Simulation summary

Compound  Space group  System  Method  Remark  Result  observed
Co8IrAg2Cu  Pm, no. 6  -  PBEsol  -  mass per unit volume 10.94 g cm⁻³; mean nearest-neighbour distance 2.459 Å; lattice parameter along the a axis 6.066 Å; lattice parameter b 2.584 Å; unit-cell parameter c 9.472 Å; β (conventional cell) 105.3 degrees  -
B20 CoSi  P213  Ge substituting for Si, 1 in 16  PBEsol  -  lattice parameter along the a axis 4.398 Å; average bond length at the dopant site (13 nearest neighbors) 2.550 Å; per-atom volume change ΔV/V_0 0.795 %  -
MgHf2N3I  P4/mmm  neutral N vacancy (6-fold site), 28-atom cell, from the pure elements  PBEsol  -  energy of formation 3.78 eV  -
IrPd(110)  P4/mmm, no. 123  5.8 Å film  PBEsol  doubtful: it includes the strain energy of another functional's geometry  γ_surf 2.51 J/m²  -
TaFeSb  I-4m2, no. 119  neutral Sb vacancy, under -0.5% of biaxial strain in the (001) plane (on the ordered crystal's own axes), 24-atom cell, from the pure elements  MACE-MPA-0 (machine-learned potential)  -  energy of formation 3.95 eV  -
CaMgSi  Pnma, no. 62  -  HSE06  -  calculated E_g (direct) 0.281 eV  band gap = 0.26 eV (photoemission)
AgHgTeI  Pmma, no. 51  -  PET-OMAD-S (machine-learned potential)  -  Hill-averaged shear modulus G_H 6.50 GPa; polycrystalline Young's modulus (Hill) 17.54 GPa  -
LuLaTe6  Amm2, no. 38  freestanding sheet, 2 layers  PBE+D3(BJ)  -  mean nearest-neighbour distance 3.110 Å; thickness d from the bottommost to the topmost atom 21.93 Å; average interlayer distance d 12.74 Å  -
orthorhombic CaH2(010)  -  3.5 Å film  PBEsol  -  film thickness (nucleus to nucleus) 2.371 Å; shortest interatomic distance 2.241 Å  -
CoAg  P-6m2  -  LDA  -  mean density of states in a window of roughly ±0.2 eV centred on E_F 1.341 states/eV per atom; average v_F 2.698 10⁵ m/s; spin polarization near the Fermi level -76.39 %; maximum spin magnetic moment on a single atom 1.659 Bohr magnetons  -
ScSi2NbTe8  Cm, no. 8  -  PBEsol  -  mass per unit volume 6.207 g cm⁻³; mean nearest-neighbour distance 2.681 Å; lattice parameter along the a axis 15.87 Å; lattice parameter b 3.819 Å; unit-cell parameter c 10.73 Å; β (conventional cell) 90.24 degrees  -
InTe(001)  Fm-3m, no. 225  12.6 Å film  PBE  -  WF 4.46 eV  -
KCu3S2  C2/m, no. 12  -  PBE+D3  -  calculated E_gap 0.47 eV  band gap = 1.46 eV (powder, UV-vis absorption)
Zn4SnSiGe2N8  P1, no. 1  -  SCAN  -  hole conductivity effective mass (directional harmonic mean) 0.571 m_e  -
Sr2NiMoO6  I4/m, no. 87  In atom occupying a Ni lattice site, 1 in 4  PBEsol  -  net spin magnetisation per cell 5 Bohr magnetons; maximum spin magnetic moment on a single atom 1.449 Bohr magnetons  -
Al5In3P4As2Sb2  Cm, no. 8  -  PBEsol  -  average volume per atom 24.9 Å3/atom  -